Ca2IrNbO6 (No. 14)
functional: r2SCAN
volume per atom: 11.8 Å³ per atom

CsRb3Te3S3 (P1)
functional: r2SCAN+rVV10
magnetic moment: 0.00 μ_B/atom

FeIr (No. 221)
functional: r2SCAN
enthalpy of formation: -0.20 eV/atom

HgCd2ZnSe4 (Pmn21)
functional: r2SCAN+rVV10
calculated density: 6.22 g/cm^3
decomposition energy ΔEd (compound minus competing phases): 13 meV atom⁻¹
cohesive energy per atom: 2.61 eV/atom

La2Ag2NiO4 (P4/mmm)
functional: r2SCAN
largest site-resolved magnetic moment: 1.20 μ_B
net magnetization: 0.00 T
abs(P(EF)): 0.00 %
energy advantage of parallel spin alignment over the best alternative arrangement: -27 meV per magnetic atom

NaBa4Sc2B8O18Cl3 (P42nm)
functional: r2SCAN
maximum longitudinal piezoelectric constant e33: 0.73 C m⁻²
piezoelectric charge coefficient d33 along the direction of its maximum: 9.5 pC/N
maximum longitudinal piezoelectric voltage coefficient: 123.9 mV m/N
max. piezoelectric shear coefficient d_shear: 11.1 pC/N
hydrostatic piezoelectric charge coefficient: 3.1 pC/N
maximum thickness-mode coupling k_t² for longitudinal bulk acoustic waves: 7.2 %

lithium scandium oxide (LiScO2) (No. 141)
functional: r2SCAN
shear modulus: 87 GPa
modulus of elasticity: 214 GPa

β-brass (CuZn) (Pm-3m)
functional: r2SCAN, at 300 K with vibrations
V(300 K) from r2SCAN with phonon contributions: 12.66 Å³ per atom
experiment: volume 12.77 Å³/atom (diffraction)